Formula; Space group; System; Theory; Remark; Result; lab value
Y3Ru2Zn4; C2/m, no. 12; biaxially strained by +3% in the (001) plane, cell otherwise fixed; GGA-PBEsol; -; calculated energy band gap 0.00 eV; -
Sc6AlGaO2; Fmmm; -1.5% uniaxial strain along [010], other dimensions held; r²SCAN; -; "mean NN distance 2.343 Å; shortest center-to-vertex distance in the Ga coordination polyhedron 3.035 Å; longest Ga–X distance (X = first-shell neighbor) 3.283 Å"; -
TaVPd; P4mm, no. 99; P = 1.5 GPa; DFT-LDA; -; average DOS within approximately ±0.2 eV of the Fermi level 0.906 states/eV per atom; -
La2Pt8P; Amm2, no. 38; uniaxial [100] strain of +0.8%; r²SCAN; -; "average DOS within approximately ±0.4 eV of the Fermi level 0.434 states/eV per atom; ΔE vs. the undeformed cell 0.728 meV per atom; uniaxial stress σ (positive in tension) 1.577 GPa"; -
C14H24Ge2; C2/m, no. 12; -; rVV10; doubtful; CBM effective mass 2.22 m0; -
MgSbSe3; R-3, no. 148; -; HSE06+D3(BJ); -; calculated minimum direct band gap 2.043 eV; -
Fe5GaIn2; P4/mmm, no. 123; P = 20 GPa; GGA-PBEsol; doubtful: it relaxed to a cell whose proportions differ from the given one's by over 8%; atomic volume 12.0 Å3/atom; -
RbErS2; R-3m, no. 166; P = 2 GPa; r²SCAN; -; atomic volume 25.9 Å3/atom; RbErS2 (R-3m) at ambient pressure: volume = 26.67 Å³/atom (293 K, diffraction)
SiO2 (silica); Cc, no. 9; applied [010]–[001] shear of +3%; WC; -; "ΔE vs. the undeformed cell 0.919 meV per atom; τ 0.695 GPa"; -
BaSr2AlO4F; I4/mcm, no. 140; (110) biaxial strain, ε = -1.6%; DD-PBE0; -; calculated minimum direct band gap 7.452 eV; -
Pt2Ag; Cmmm, no. 65; -; SevenNet-0 (machine-learned potential); -; formation energy 0.05 eV/atom; -
CaNiSi2; R-3m; -; HISS; -; lowest zone-center optical phonon frequency (negative if imaginary) 131.9 cm^-1; -